DFT results

We ran r2SCAN on Sn4Ag4Nd3 (Immm) and found that its volume is 24.3 Å³/atom. When PuURb2Se6 (Fm-3m) is calculated with HSE06, the theoretical band gap is 0.00 eV. When Ti3Rh2Ir (P4/mmm) is calculated with r2SCAN, the mean Bader charge (Ti) is 1.46 e, the mean Bader charge (Rh) is -1.40 e and the mean Bader charge (Ir) is -1.60 e. We ran r2SCAN+U on Cr3Fe2O12 (Pbcn) and found that its mean Bader charge (Fe) is 2.05 e, its mean Bader charge (Cr) is 2.25 e and its mean Bader charge (O) is -0.90 e. When SnZn2Rh4Co (P4/mmm) is calculated with r2SCAN, the mean Bader basin volume (Co) is 10.8 Å³, the mean Bader basin volume (Rh) is 16.4 Å³, the mean Bader basin volume (Zn) is 10.6 Å³ and the mean Bader basin volume (Sn) is 14.2 Å³. When Al3Ga2Mg (C2/m) is calculated with r2SCAN, the formation energy is 0.02 eV/atom. When Pd2Ni2Ti2ZrAs4 (Pm) is calculated with r2SCAN (remark: metallic, and in good metals electrons carry most of the heat), the bulk over shear modulus is 2.25, the longitudinal sound speed is 5.43 km/s, the transverse sound speed is 2.87 km/s, the mean sound speed is 3.21 km/s, the Debye temperature is 378 K and the minimum lattice thermal conductivity is 0.97 W/(m K). We ran r2SCAN on Li2AgUSe4 (P2/m) and found that its formation energy is -1.15 eV/atom. When Sc4ZrIn3 (I4/mmm) is calculated with r2SCAN (remark: metallic, and in good metals electrons carry most of the heat), the bulk over shear modulus is 2.16, the longitudinal sound speed is 4.61 km/s, the transverse sound speed is 2.47 km/s, the mean sound speed is 2.75 km/s, the Debye temperature is 290 K and the minimum lattice thermal conductivity is 0.67 W/(m K). When VLi2RbS4 (Ama2) is calculated with r2SCAN+rVV10, the mean Bader charge (Rb) is 0.87 e, the mean Bader charge (Li) is 0.88 e, the mean Bader charge (V) is 1.59 e and the mean Bader charge (S) is -1.05 e. When AgPt3B (R-3m) is calculated with r2SCAN, the mean Bader basin volume (Pt) is 17.1 Å³, the mean Bader basin volume (Ag) is 15.6 Å³ and the mean Bader basin volume (B) is 5.8 Å³. We ran r2SCAN+rVV10 on trigonal IrTe2 and found that its unscreened plasma energy of free electrons is 5.02 eV, its least unscreened plasma energy over polarisations is 3.98 eV, its lowest plasmon is 8.69 eV, its sunlight absorbed by an opaque piece is 46 %, its daylight through a 10 nm film is 30 % and its width of hyperbolic range is 0.00 eV. In experiments on IrTe2 (P-3m1), the plasma energy is 4.84 eV (single crystal, in the basal plane, 300 K, reflectance). When MnCrMoV (F-43m) is calculated with r2SCAN, the electrons per atom (filled shells, V 3d) is 3.8, the band centre from the Fermi level (filled shells, V 3d) is -2.14 eV, the electrons per atom (filled shells, Mo 4d) is 5.3, the band centre from the Fermi level (filled shells, Mo 4d) is -3.04 eV, the electrons per atom (filled shells, Cr 3d) is 5.2 and the band centre from the Fermi level (filled shells, Cr 3d) is -2.21 eV. We ran r2SCAN on Pd4La2Sb3As (P-4m2) and found that its quadrupole coupling size (As) is 87.9 MHz and its highest NQR line (As) is 43.9 MHz. When Cu8Ni4Ca (I4/mmm) is calculated with r2SCAN, the electrons per atom (filled shells, Ni 3d) is 9.0, the band centre from the Fermi level (filled shells, Ni 3d) is -1.63 eV, the electrons per atom (filled shells, Cu 3d) is 9.8 and the band centre from the Fermi level (filled shells, Cu 3d) is -2.96 eV. We ran r2SCAN+rVV10 on C8H9BCuF6N4 (P4/nbm) and found that its electrons per atom (filled shells, N 2p) is 3.2, its band centre from the valence band top (filled shells, N 2p) is -5.52 eV, its electrons per atom (filled shells, H 1s) is 0.6, its band centre from the valence band top (filled shells, H 1s) is -6.71 eV, its electrons per atom (filled shells, F 2p) is 5.6 and its band centre from the valence band top (filled shells, F 2p) is -4.28 eV.